DFT results

SevenNet-l3i5+D3(BJ) (machine-learned potential) run on Zn4GeSiO8 (space group I-4) finished: bulk modulus = 125 GPa
LDA run on YAl3O6 (space group R3, #146), -3.6% strain along [0001], no Poisson relaxation (remark: without LO-TO splitting) finished: top optical phonon = 800 cm-1
PBE run on YMn2O4 (space group C2/c, #15), ε_biax = -1% in the (001) plane (remark: not the ground state) finished: largest spin moment on one atom = 4.382 μB, energy relative to the unstrained cell = 1.939 meV/atom, mean in-plane stress, positive in tension = -2.215 GPa
r2SCAN run on ScGa2AlO6 (space group Cm, #8) (remark: doubtful: it includes the strain energy of another functional's geometry) finished: energy of formation = -2.80 eV/atom
PBE run on KLaHf2O6 (space group Amm2, #38) finished: hole mass (harmonic mean over directions) = 1.422 m_e
PBE run on AlGaO3 (space group R3c, #161), ε_biax = +2.4% in the (0001) plane finished: calculated smallest direct gap = 3.133 eV; vs measured: AlGaO3 (alloy, R-3c): band gap 6.45 eV (film, XPS energy-loss onset)
CHGNet 0.3.0+D3(BJ) (machine-learned potential) run on Ba2TiSnO6 (space group P4/mmm), at 16 GPa finished: volume = 12.5 Å³/atom
PBE+U run on Ag2MnF5 (space group C2/c) finished: largest spin moment on one atom = 3.880 μB
r2SCAN run on Ti3SiGe4 (space group P3m1, #156) (remark: doubtful: the gap is so narrow that the bands may be inverted) finished: mean electron mass = 3.07 m_e
r2SCAN run on InCuO (space group C2/c, #15), 10 GPa finished: volume = 15.3 Å³/atom
PBE run on Cs2Al2SO3 (space group R-3m, #166), +1.5% (0001) biaxial strain, out-of-plane dimension fixed finished: mean electron mass = 0.34 m_e
PBEsol run on In2B2P3Sb (space group Amm2, #38) finished: density of states within about 0.2 eV of the Fermi level = 0.319 states/eV per atom